Simulation summary

Calculations on N$_3$RuZr$_2$ in P$\bar{3}$m1, No. 164 with PBE yield a volume of 11.2 Å³/atom.
With r2SCAN+SOC, we obtain for BiInS$_2$ in P$\bar{6}$m2, No. 187 (at p = 1.5 GPa) a volume of 27.5 Å³/atom.
Calculations on N$_2$TiZr in R$\bar{3}$m, No. 166 with PBEsol yield a volume of 10.5 Å³/atom.
Calculations on rhombohedral FOY with PET-OMat-S (machine-learned potential) yield a volume of 13.4 Å³/atom. In experiments on it, the volume is 13.10 Å³/atom (diffraction).